Simulation summary

Crystal & Symmetry & System & lab value & Method & Volume [Å³ per atom] \\
\hline
NaLiTaNbO6 & R3 & - & - & PBEsol & 11.3 \\
orthorhombic TlSbS$_3$ & Pnma, no. 62 & - & - & PBE & 25.8 \\
trigonal ZrPt$_2$Se$_6$ & P$\bar{3}$m1, no. 164 & uniaxial strain ε = -1% along [1$\bar{1}$00] & - & PBE+D3(BJ) & 21.3 \\
RhCo & P-6m2 & +1% biaxial strain in the (0001) plane & - & PBEsol & 12.5 \\
rhombohedral LiLa$_2$FeO$_6$ & R$\bar{3}$, no. 148 & -1.2% biaxial strain parallel to (0001) & - & r2SCAN & 11.0 \\
monoclinic Zn$_4$HfSnO$_8$ & P2/m, no. 10 & - & - & SevenNet-l3i5 (machine-learned potential) & 12.1 \\
triclinic Li$_3$GaAs$_2$Mo$_2$O$_{14}$ & P$\bar{1}$, no. 2 & - & - & MACE-MPA-0 (machine-learned potential) & 12.0 \\
cubic ordered Mg$_{0.75}$Zn$_{0.25}$O & Pm$\bar{3}$m, no. 221 & - & - & PBE & 9.9 \\
cubic NiCo$_2$Se$_4$ & Fd$\bar{3}$m, no. 227 & -1% biaxial strain parallel to (001) & - & PET-OMat-S (machine-learned potential) & 17.1 \\
CuCrO2 & C2/m & +2.4% uniaxial strain along [001] & unstrained CuCrO2 (R-3m): volume = 10.91 Å³/atom (diffraction) & PET-OMat-S (machine-learned potential) & 11.5 \\
WVS4 & P-6m2 & -0.5% biaxial strain in the (0001) plane & - & PBE+D3(BJ) & 16.8 \\
YGdO3 & P3m1 & +1% uniaxial strain along [1-100] & - & PET-OMat-S+D3(BJ) (machine-learned potential) & 13.8 \\
tetragonal CeAsP & P4/nmm, no. 129 & - & - & MACE-MPA-0 (machine-learned potential) & 21.5 \\
tetragonal MgFe$_2$O$_4$ & I4$_1$/amd, no. 141 & - & MgFe2O4 (P4122): volume = 9.98 Å³/atom (diffraction) & PBEsol & 10.6 \\
rhombohedral ordered Al$_{0.5}$In$_{1.5}$O$_3$ & R3, no. 146 & -1% biaxial strain parallel to (10$\bar{1}$0) & - & PBE & 11.8 \\
4H-Ge & - & - & Ge (Fd-3m): volume = 22.63 Å³/atom (298 K, diffraction) & Tersoff (force field) & 22.6 \\